Task: estimate the HSEsol result for Ba₂ZnSi₂O₇ [C2/c].
Answer: atomic volume 14.5 Å³/atom
As measured, Ba2ZnSi2O7 (C2/c) has a volume of 14.81 Å³/atom (293 K, diffraction).

Task: estimate the LAK result for PrFe₄P₁₂ [Im3̄].
Answer: atomic volume 14.3 Å³/atom
Experiment gives it a volume of 14.03 Å³/atom (diffraction).

Task: estimate the revTPSS result for B2 RhGa [Pm3̄m].
Answer: atomic volume 13.4 Å³/atom
In experiments on it, the volume is 13.55 Å³/atom (diffraction).

Q: What does HSE06 hybrid DFT give for CdCl2-type NiI₂?
A: The computed lowest direct bandgap is 2.55 eV.
In experiments on NiI2 (P-3m1), the band gap is 2.3 eV (film, 1 layer, scanning tunnelling spectroscopy).

Q: What does rVV10 give for orthorhombic Ag2SO4 [Fddd]?
A: The a is 5.592 Å, the lattice parameter b is 11.142 Å and the unit-cell edge length c is 12.643 Å.
Experimentally, Ag2SO4 (Fddd) has a = 5.82 Å (oF56, on the paper's own axes).

Task: estimate the HSE06+D3 result for D022 TaAl₃.
Answer: atomic volume 15.0 Å³/atom
In the lab, TaAl3 (I4/mmm) shows a volume of 15.75 Å³/atom (293 K, diffraction).

Q: What does DFT (PBEsol) give for tetragonal Na₃PS₄?
A: The a is 6.894 Å and the unit-cell edge length c is 7.031 Å.
In experiments on it, a = 6.959, c = 7.083 Å (300 K, diffraction).

Q: What does r2SCAN0 give for K₂EuGeSe₅ [P2₁/c] (r2SCAN+rVV10 optimized structure)?
A: The computed bandgap energy is 2.62 eV.
When it is measured, the band gap is 1.84 eV (monoclinic).

Task: estimate the optB88-vdW result for rutile RuO₂ (remark: the same as without the splitting, since it is a metal in optB88-vdW).
Answer: ω_max(Γ) with LO-TO splitting 693 cm-1

Q: What does PBE+D3 give for crocoite (PbCrO₄) (remark: D3 may have made this false)?
A: The atomic volume is 14.9 Å³/atom.
Experimentally, it has a volume of 14.62 Å³/atom (diffraction).

Q: What does r2SCAN+D3 give for CdI2-type FeI₂ (remark: D3 may have made this false; in its own antiferromagnetic order)?
A: The total magnetic moment per atom is 0.00 μB per atom.

Task: estimate the HSE06+D3 result for α-Bi₂Mo₃O₁₂ (remark: D3 may have made this false; of the electrons alone, at long wavelengths).
Answer: RI 2.17 and birefringence 0.128

Task: estimate the DFT (PBE) result for Nd₁₀OSe₁₄ [I4₁/acd].
Answer: enthalpy of formation -1.99 eV/atom

Q: What does BEEF-vdW give for cubic KTaO₃ (remark: without LO-TO splitting)?
A: The maximum zone-center phonon frequency (no LO-TO splitting) is 496 cm-1.
When KTaO3 (Pm-3m) is measured, the highest zone-centre phonon is 838 cm⁻¹ (cubic perovskite, 295 K, infrared reflectance).

Task: estimate the r2SCAN0 result for RbOs₂O₆ β-pyrochlore.
Answer: a 10.056 Å
Experiment gives it a = 10.114 Å (β-pyrochlore).

Q: What does DFT (PBE) give for AgAuTe₄ [P2/c]?
A: The bulk modulus K is 27 GPa.
Experiment gives it a bulk modulus of 41.1 GPa (low-pressure monoclinic P2/c, single crystal, 300 K, high-pressure XRD).

Task: estimate the MS2 result for Co2Al5 [P63/mmc].
Answer: total magnetic moment per atom 0.00 μB per atom

Task: estimate the HSE06+D3 result for alpha-GeSe (remark: D3 may have made this false).
Answer: atomic volume 23.2 Å³/atom
Experimentally, GeSe (Pnma) has a volume of 22.91 Å³/atom (diffraction).

Task: estimate the BLYP result for tetragonal TbPO₄ (remark: of the electrons alone, at long wavelengths).
Answer: RI 1.80 and birefringence 0.118
In the lab, it shows a refractive index of 1.866 (at 589 nm, along c).

Task: estimate the vdW-DF-cx result for CeIn₃ [Pm3̄m].
Answer: enthalpy of formation -0.43 eV/atom
Experimentally, it has a formation enthalpy of -47.88 kcal/mol (AuCu3 type, 298 K, DTA).

Q: What does SCAN give for Mn₂SiO₄ [Pnma]?
A: The computed lowest direct bandgap is 2.22 eV.

Task: estimate the PBE+D3 result for monazite EuPO₄.
Answer: total magnetic moment per atom 1.00 μB per atom

Task: estimate the HSEsol result for LiTi₂O₄ spinel.
Answer: spin moment per Ti atom 0.56 μB

Q: What does HSEsol give for trigonal Cs₃Sb₂Cl₉ [P321]?
A: The computed bandgap energy is 2.83 eV.
Measurements on it find an optical gap of 2.86 eV (single crystal, 295 K, UV-vis absorption edge).

Q: What does B3LYP give for L12 ScAl₃?
A: The modulus of elasticity in shear (isotropic) is 67.5 GPa, the aggregate Young's modulus is 160 GPa, the isotropic Poisson ratio ν is 0.184, the elastic stiffness coefficient c11 is 185 GPa, the elastic stiffness coefficient c12 is 34.3 GPa and the elastic stiffness coefficient c13 is 34.3 GPa.
Experiment gives it a shear modulus of 68 GPa, a Young's modulus of 166 GPa (295 K) and a Poisson's ratio of 0.201.

Q: What does DFT (PBE) give for cotunnite-type ThS₂?
A: The atomic volume is 22.6 Å³/atom.
When it is measured, the volume is 22.25 Å³/atom (diffraction).

Task: estimate the vdW-DF2 result for Ba4Au3Ge20 [Pm-3n].
Answer: longitudinal acoustic velocity (v_L) 3.04 km s⁻¹, transverse sound velocity 1.34 km s⁻¹ and Debye temperature T_D 148 K
Measurements on it find a Debye temperature of 251 K (type-I clathrate, diffraction, powder XRD ADPs).

Q: What does B3LYP give for monoclinic CrS?
A: The a is 4.147 Å, the lattice parameter b is 5.914 Å, the unit-cell edge length c is 6.458 Å and the lattice angle β is 108.06 °.

Q: What does BLYP give for AuSe [C2/m] (remark: it relaxed far from the starting structure)?
A: The a is 21.360 Å, the lattice parameter b is 3.808 Å, the unit-cell edge length c is 6.672 Å and the lattice angle β is 95.08 °.
Experiment gives it a = 8.363 Å (powder X-ray diffraction, on the paper's own axes).

Q: What does optB88-vdW give for alpha-V₂C?
A: The enthalpy of formation is -0.52 eV/atom.
As measured, V2C (phase not stated) has a formation enthalpy of -147.5 kJ/mol (298 K).

Task: estimate the revPBE result for rock-salt PbTe [Fm-3m] (remark: of the electrons alone, at long wavelengths).
Answer: RI 4.96 and birefringence 0.000
In experiments on it, the refractive index is 5.8.

Task: estimate the r2SCAN+D3 result for phenacite-type Ge₃N₄.
Answer: enthalpy of formation -0.21 eV/atom
Measurements on Ge3N4 (phase not stated) find a formation enthalpy of -65.3 kJ/mol, or -0.0967 eV/atom (298 K).